At the DFT (PBE) level, the Lu-Cu-Sn compound LuCuSn (F$\bar{4}$3m, cubic) (NSP calculation) shows an atomic volume of 21.8 A^3/atom.
At the r2SCAN+U level, CrIrF$_6$ (chromium iridium fluoride) (R$\bar{3}$, rhombohedral) shows an atomic volume of 11.8 A^3/atom.
According to DFT (PBE), the Tm-Co-In compound TmCoIn$_5$ (P4/mmm, tetragonal) has an atomic volume of 22.4 A^3/atom.
At the r2SCAN meta-GGA level, BeBr$_3$Li$_3$Te (P3m1, trigonal) shows an atomic volume of 24.4 A^3/atom.
At the DFT (PBE) level, B33 titanium nickelide shows an atomic volume of 13.8 A^3/atom. In the lab, TiNi (P21/m) shows a volume of 13.73 Å³/atom (diffraction).
At the DFT (PBE) level, pyrite-type platinum diantimonide shows an atomic volume of 23.4 A^3/atom. In the lab, PtSb2 (Pa-3) shows a volume of 22.28 Å³/atom (diffraction).
At the r2SCAN meta-GGA level, NaBeAsO4 (Cc) shows an atomic volume of 11.8 A^3/atom.
According to r2SCAN meta-GGA, the Ti-In compound Ti$_3$In (Pmmn, orthorhombic) has an atomic volume of 18.2 A^3/atom.
At the r2SCAN+rVV10 level, Ba$_2$SrBr$_6$ (barium strontium bromide) (P$\bar{3}$, trigonal) shows an atomic volume of 33.2 A^3/atom.
At the r2SCAN+D4 level, F$_4$O$_2$PSb (P$\bar{1}$, triclinic) shows an atomic volume of 15.2 A^3/atom.
At the r2SCAN+D4 level, C$_5$H$_3$N$_2$Cl$_5$ (P1, triclinic) shows an atomic volume of 15.7 A^3/atom.
According to r2SCAN+D4, aurous iodide (P4$_2$/ncm, tetragonal) has an atomic volume of 32.8 A^3/atom. In experiments on it, the volume is 32.48 Å³/atom (diffraction).